DFT results

crystal & space group & system & theory & result & observed \\
\hline
zinc blende AlP & - & at 1.5 GPa & PBE0 & computed smallest direct gap 5.061 eV & AlP (zincblende, F-43m) at ambient pressure: smallest direct gap = 3.62 eV (298 K) \\
As1 In2 P1 & R-3m & - & DFT (r2SCAN) & density of states within about 0.2 eV of the Fermi level 0.512 states/eV per atom; mean Fermi velocity 6.828 10⁵ m/s; shear modulus (Hill average) 35.95 GPa; Young's modulus (Hill average) 93.49 GPa; elastic constant C11 123.9 GPa; elastic constant C12 52.43 GPa & - \\
Cu2 O3 Zn1 & P-3m1 & - & SevenNet-l3i5 (machine-learned potential) & lowest optical phonon at the zone centre (negative if imaginary) -177.4 cm⁻¹ & - \\
C2 Nb1 Si1 & P3m1 & - & DFT (PBEsol) & bulk modulus 200 GPa & - \\
half-Heusler LiGaSi & - & - & MS2 & volume 17 Å³ per atom & volume = 18.83 Å³/atom (diffraction) \\
cubic AlAs & - & +2% biaxial strain in the (111) plane, other dimensions held & GFN1-xTB (tight binding) & energy relative to the unstrained cell 7.883 meV/atom; mean in-plane stress, positive in tension 2.800 GPa & - \\
α-Mg & - & - & PET-OMAD-S (machine-learned potential) & elastic constant C44 18.27 GPa; highest zone-centre vibration of the computed cell 250.5 cm⁻¹; Poisson's ratio (Hill average) 0.266; longitudinal speed of sound in a polycrystal 5.853 km/s; transverse speed of sound in a polycrystal 3.303 km/s; elastic Debye temperature 388.0 K & C44 = 16.4 GPa (hcp, single crystal), Poisson's ratio = 0.29 (>99% pure), longitudinal speed of sound = 5823 m/s (293 K), transverse speed of sound = 3050 m/s, or 3.05 km/s (298 K, annealed), Debye temperature = 400 K (compiled low-temperature limit) \\
Be1 Hg1 Te3 Zn1 & P3m1 & - & DFT (PBEsol) & elastic Debye temperature 200.9 K & - \\